Computed values

crystal	case	method	remark	result	measured
gaseous RuH2F2⁻	anion of: difluorodihydridoruthenium	ωB97M-V//ωB97X-D3(BJ)	-	multiplicity of the most stable spin state 2	-
InGaZnO<sub>4</sub> (amorphous)	O atom (bonded to 1 In and 3 Zn; 2.84 Å from the defect) at interstitial H (charge -1; as a hydroxyl; nearest metals Zn at 2.5 Å, Ga at 2.7 Å, Zn at 2.7 Å, In at 2.8 Å and Zn at 2.8 Å)	DFT-r2SCAN	such values missed their lab check; a learned potential made the glass; metals trap two of the electrons, and in HSE06 such forms are almost never as stable as charge +1; includes a lasting rearrangement of the glass	¹⁷O quadrupolar coupling constant C_Q 1.18 MHz; η (EFG) 0.51	-
pair of neutral Mn and Nb atoms in vacuum	energies in the center-of-mass system, classical scattering by the repulsive branch of the lowest state identified	scalar-relativistic ωB97M-V	not checked against measurements	transport cross section at 100 eV 3.48 Å²; transport cross section at 300 eV 2.30 Å²; transport cross section at 1000 eV 1.34 Å²; transport cross section at 3000 eV 0.695 Å²	-
gas-phase ion-pair formation e⁻ + tBuF → CH3CFCH3⁺ + CH3⁻ + e⁻	parent molecule: tert-butyl fluoride	B2GP-PLYP-D3(BJ)//ωB97X-D3(BJ)	not checked against measurements	thermochemical reaction threshold ΔE(0 K) 10.84 eV	-
reaction chain-C6* → CCCCC* + C* on Al/Ni-terminated NiAl(110)	chain-C6: a chain of bare carbon atoms	optB88-vdW//rev-vdW-DF2	not checked against measurements	energy change of the surface reaction, each species adsorbed on its own 0.10 eV	-
gas-phase dissociative electron attachment e⁻ + BMe3(OH2) → BMe2(OH2) + CH3⁻	-	B2GP-PLYP-D3(BJ)//ωB97X-D3(BJ)	not checked against measurements	thermochemical reaction threshold ΔE(0 K) 4.24 eV	-
reaction Al(CH3CH(CH2)CH3)(dmap)* → Al(dmap)* + CH3CH(CH2)CH3* on Al-terminated θ-CuAl2(001)	dmap: 1-dimethylamino-2-propoxide	RPBE//rev-vdW-DF2	this method puts whole depositions too far uphill	energy change of the surface reaction, each species adsorbed on its own 0.10 eV	-
fluorinated (-111) surface of monoclinic ZrO<sub>2</sub> with 18.0 F atoms per nm²	reaction Zr(OCH3)4* → Zr vacancy + Zr(OCH3)4(g) at a top Zr atom (originally bonded to already come out onto the surface, 6.4 Å from its site, and has 6 F), 1.33 nm² cell of a rebuilt version of the surface	r2SCAN+rVV10	not checked against measurements; includes a rearrangement of the surface; the surface has many rebuilt forms, and lower ones may exist; the surface is metastable, as it has a lower form	desorption energy of the etching product 3.86 eV	-
amorphous Ga-Zn oxide (Ga:Zn = 2:1)	Ga atom (bonded to 4 O; 2.81 Å from the defect) at an O vacancy holding two H (charge +2; as one H on metal and a hydroxyl; the missing O was bonded to 3 Ga; nearest metals Ga at 1.6 Å, Ga at 2.0 Å, Ga at 2.3 Å, Zn at 3.1 Å and Ga at 3.2 Å)	HSE06 on r2SCAN geometries	such values missed their lab check; a learned potential made the glass	nuclear quadrupole coupling constant C_Q of ⁷¹Ga -20.9 MHz	-
amorphous In-Zn oxide (In:Zn = 1:1)	O atom (bonded to 2 In and 2 Zn at 1.97 to 2.24 Å), defect-free, quenched sample 3	HSE06 on r2SCAN geometries	such values missed their lab check; a learned potential made the glass	¹⁷O quadrupolar coupling constant C_Q 2.31 MHz	-
L10 AgSbTe<sub>2</sub>	-	DFT-r2SCAN	without dispersion, so weakly bound layers or chains may lie too far apart; the lattice has imaginary phonons at 295 K in one or more functionals	unit cell dimension a 4.317 Å; lattice constant c 6.056 Å	a = 4.29, c = 6.067 Å (293 K, diffraction)
the transition state for diffusion of H into the Co/Si-terminated CoSi(100) surface	1.3 H atoms/nm², between its most stable site on the surface and that up to 2.15 Å deep	rev-vdW-DF2	-	vibrational wavenumber of H in the frozen host (lower of two modes normal to the path) 1222 cm-1; H vib. freq. (fixed host, higher of 2 modes ⊥ to path) 1930 cm-1	-
Br/Al(111) with 10.9 Br atoms nm⁻² adsorbed on the originally clean surface	in-plane supercell area: 0.83 nm2	r2SCAN+rVV10	a rebuilt layer, which a real surface needn't reach; this method missed its lab check on level shifts	Φ 5.60 eV; work function shift with respect to the unmodified surface 1.41 eV	-
CH2C adsorbed on Si/Ti-terminated Ti5Si3(0001)	-	RPBE//rev-vdW-DF2	the same calculation in rev-vdW-DF2 missed its lab check; its magnetic state may differ from rev-vdW-DF2's; the program warned about an electronic state	formation energy with CH<sub>4</sub>(g) and H<sub>2</sub>(g) as reference states 2.19 eV	-
gaseous IF⁺	doublet, cation of: iodine monofluoride	ωB97X-D3(BJ)	-	internuclear separation R(I–F) 1.831 Å	-
α-PbO<sub>2</sub> form of TiO<sub>2</sub> co-doped on the Ti sublattice with 1 Al and 1 V per 8 formula units	most stable configuration found, fully relaxed cell, C2 symmetry	HSE06 on r2SCAN+rVV10 geometries	not checked against measurements; the α-PbO2-type cell's phonons weren't tested	theoretical E<sub>g</sub> 3.46 eV	-